First-principles data

| formula | space group | method | V/N [Å3/atom] | observed |
|---|---|---|---|---|
| AgInS2 | Ama2, #40 | SevenNet-0+D3(BJ) (machine-learned potential) | 24.4 | AgInS2 (R-3m): volume 19.76 Å³/atom (diffraction) |